Simulation summary

With PBEsol, we obtain for Cu4 La1 Mg2 Sm1 in P-6m2, hexagonal (+1% strain along the [0001] axis, no transverse cell relaxation) a spin polarisation near the Fermi level of 65.38 %, a largest spin moment on one atom of 5.516 μB, an energy relative to the unstrained cell of 0.382 meV/atom and a uniaxial stress, positive in tension of 0.589 GPa. Calculations on Ca3ZnTaNbO9 in P3m1 with HSE06 yield a calculated band gap of 4.79 eV. With TM, we obtain for Co1 Pt1 Sn1 in C2/m, monoclinic a magnetic moment of 0.37 μB/atom. With r2SCAN, we obtain for Fe2Pd3Pt2Ni in Amm2 (-1.5% uniaxial strain along [010]) (remark: doubtful) an energy relative to the unstrained cell of 2.576 meV/atom. With HSE06, we obtain for SrSnO3 in P4/mbm a calculated band gap of 3.29 eV. Experimentally, SrSnO3 (Pnma) has a band gap of 4.1 eV. With r2SCAN, we obtain for O12 Sc6 W1 in R-3, rhombohedral (+2% strain along the [1-100] axis, no transverse cell relaxation) a calculated band gap of 3.55 eV. Calculations on Rh2 Si2 Y1 in I4/mmm, tetragonal with PET-OMat-S (machine-learned potential) yield a formation energy of -1.13 eV/atom. With optPBE-vdW, we obtain for Co8 Mo1 Ti2 W1 in P3m1, trigonal a magnetic moment of 0.49 μB/atom. With PET-MAD-S 1.6 (machine-learned potential), we obtain for Ca2MgAg4Zn3 in P-4m2 a formation energy of -0.21 eV/atom. Calculations on Hf1 N4 V1 W2 in R3m, rhombohedral with SevenNet-l3i5 (machine-learned potential) (remark: doubtful: it relaxed to a cell whose proportions differ from the given one's by over 8%) yield a formation energy of -0.68 eV/atom. Calculations on ZnWN2 in P63mc with PBEsol yield a volume of 10.5 Å³/atom. With HSE12s, we obtain for Fe6 Ir1 Pt1 Ti8 in I4/mmm, tetragonal a density of states within about 0.4 eV of the Fermi level of 0.366 states/eV per atom. With HSE06, we obtain for AuGa in Pnma (remark: doubtful: it relaxed to a cell whose proportions differ from the given one's by over 8%) a volume of 17.8 Å³/atom. When it is measured, the volume is 17.14 Å³/atom (diffraction). Calculations on Au1 F6 Ir1 in R-3, rhombohedral with MACE-MPA-0 (machine-learned potential) yield a lowest optical phonon at the zone centre (negative if imaginary) of 70.52 cm⁻¹. With PBEsol, we obtain for Hg2 Li1 Te4 Tl1 in Fmm2, orthorhombic a volume of 33.9 Å³/atom. Calculations on Nb1 Pt2 Se4 Te2 in Cm, monoclinic (-0.5% [010] uniaxial strain) with rev-vdW-DF2 yield a volume of 23.2 Å³/atom. With WC, we obtain for Ge2 Hf1 Ni1 in Pmn21, orthorhombic (under biaxial strain of +3% in the (100) plane, other dimensions fixed) a density of states within about 0.2 eV of the Fermi level of 0.465 states/eV per atom. Calculations on Ge1 Mn4 Si1 Ta2 in P4/mmm, tetragonal with r2SCAN (remark: doubtful: it relaxed to a cell whose proportions differ from the given one's by over 8%) yield a volume of 14.1 Å³/atom. With PBEsol, we obtain for Heusler VFe2Al (under biaxial strain of -0.5% in the (001) plane) a calculated band gap of 0.00 eV. With PBEsol, we obtain for Sn5 Ti3 in Pmmm, orthorhombic a density of 7.452 g/cm³, a mean distance to the nearest neighbour of 2.862 Å, a lattice constant a of 3.971 Å, a lattice constant b of 4.028 Å, a lattice constant c of 10.27 Å and a mean distance from the Sn site to its 12 nearest neighbours of 3.128 Å. With LDA, we obtain for C4H8I4Sn in P-421c, tetragonal (6 GPa) a volume of 13.9 Å³/atom. Experiment gives C4H8I4Sn (P-421c) at ambient pressure a volume of 19.25 Å³/atom (298 K, diffraction). Calculations on Ag2 Hg1 Se3 Si1 Te1 in Cm, monoclinic (under biaxial strain of +1.5% in the (010) plane, other dimensions fixed) with HSE06 yield a calculated band gap of 0.71 eV. Calculations on Y4Zn4AlPb in P4/m (-1.6% biaxial strain in the (100) plane) with r2SCAN yield a density of states within about 0.2 eV of the Fermi level of 0.547 states/eV per atom, an energy relative to the unstrained cell of 5.429 meV/atom and a mean in-plane stress, positive in tension of -2.448 GPa. With PET-OMat-S (machine-learned potential), we obtain for In2 Ni5 in Cccm, orthorhombic (under biaxial strain of +1.5% in the (001) plane) an energy relative to the unstrained cell of 4.140 meV/atom and a mean in-plane stress, positive in tension of 3.205 GPa.